First-principles data

Within PBEsol, Se_S (next to 1 Nb and 2 Ta) in a sheet of NbTa3S8 (1 in 24) is found to have a cell parameter a of 6.609 Å, a vertical distance between the top and bottom atoms of 3.325 Å, a doped-site bond distance d_avg, averaged over the 3 nearest neighbours of 2.591 Å and a relative change in area per atom of 0.287 %.
Experimentally, SrF2 (Fm-3m) has an ionisation energy of 10.96 eV (printed as work function, Fermi energy plus half the gap). Within HSE06@PBE, fluorite-type SrF2(111) (13.3 Å film) is found to have an ionization potential of 9.5 eV.
Within LDA, Al2In2PAs3(010) (space group Cm, monoclinic) (6.1 Å film) is found to have a surface energy per unit area of 0.8 J/m^2.
Measurements on Rh3Ti (Pm-3m) find a volume of 13.96 Å³/atom (diffraction). Within PBE, L12 Rh3Ti is found to have a cell volume per atom of 14 Å^3/atom.
Within PBEsol, HgCdSTe(11-20) (space group P3m1, trigonal) (4.5 Å film) (remark: doubtful: it includes the strain energy of another functional's geometry) is found to have a surface energy per unit area of 0.1 J/m^2.
AlGaInAs3(11-20) (space group P3m1, trigonal) (8.3 Å film) was studied in PBEsol (remark: doubtful: it includes the strain energy of another functional's geometry), where its surface energy per unit area equals 0.6 J/m^2.
B_C (next to 2 Si and 2 Sn) in SnSi3C4 (space group Amm2, orthorhombic) (1 in 16) was studied in HSE06, where its total spin magnetic moment of the cell equals 0.997 Bohr magnetons and its largest local magnetic moment (spin contribution) equals 0.212 Bohr magnetons.
Within PBE+D3(BJ), an isolated sheet of WNbSe4 (space group Cm, monoclinic) (2 layers) is found to have a calculated energy band gap of 0.0 eV.
Within PET-MAD-S 1.6 (machine-learned potential), Rb2CaHfSe4 (space group C2/m) is found to have a bulk elastic modulus of 40 GPa.
The (11-20) surface of Sn2STe (space group R-3m) (8.5 Å film) was studied in SCAN, where its calculated smallest valence-to-conduction band gap at the same k-point equals 0.864 eV.
Experiment gives BN (cubic, F-43m) an electron affinity of -0.3 eV. The (10-10) surface of w-BN (space group P63mc) (6.6 Å film) was studied in WC, where its electron affinity (EA) equals 1.3 eV.
Within WC, antifluorite Li2S(110) (space group Fm-3m, cubic) (4.0 Å film) is found to have a calculated energy band gap of 3.6 eV.
Ti2HfSi3C6 (space group P31m, trigonal) was studied in PBE, where its bulk elastic modulus equals 173 GPa.
RuLi2Sb2(010) (space group Cmcm, orthorhombic) (21.0 Å film) was studied in PBEsol, where its work function φ equals 3.8 eV.
Within PBEsol, cubic ScN(110) (9.6 Å film) is found to have a surface energy per unit area of 3.0 J/m^2.
The (010) surface of CaMgSi (space group Pnma) (11.0 Å film) was studied in PBEsol, where its surface energy per unit area equals 1.1 J/m^2.
Within PBE, Mo_Ta in NbTaO5 (space group Pm, monoclinic) (1 in 4) is found to have a total spin magnetic moment of the cell of 1 Bohr magnetons.
Ge2Si (space group P-1, triclinic) was studied in PBE, where its cell parameter a equals 4.004 Å, its unit-cell parameter b equals 6.935 Å and its cell length c equals 10.57 Å.
As measured, CuO (C2/c) has a work function of 5.34 eV (photoemission). CuO(101) (space group P42/mmc, tetragonal) (5.1 Å film) was studied in PBE, where its work function φ equals 5.6 eV.
Within SevenNet-0 (machine-learned potential), In2TeSe (space group P4/mmm) is found to have a lowest zone-center optical phonon frequency (negative if imaginary) of -38.68 cm⁻¹.
Within MACE-MPA-0 (machine-learned potential), NbTaLu2O8 (space group I-4m2, tetragonal) is found to have an E_f of -3.3 eV per atom.
Within PBE, Ga2SbBi(11-20) (space group R3m, rhombohedral) (11.2 Å film) is found to have an electron affinity (EA) of 4.1 eV.
When bulk ZrO2 (tetragonal, P42/nmc) is measured, the band gap is 5.8 eV. Within r2SCAN, the (100) surface of ZrO2 (space group P42/nmc) (9.1 Å film) is found to have a calculated energy band gap of 3.4 eV.
Within PBE0@PBE, ilmenite SnCdO3(11-20) (5.5 Å film) is found to have an electron affinity (EA) of 4.9 eV.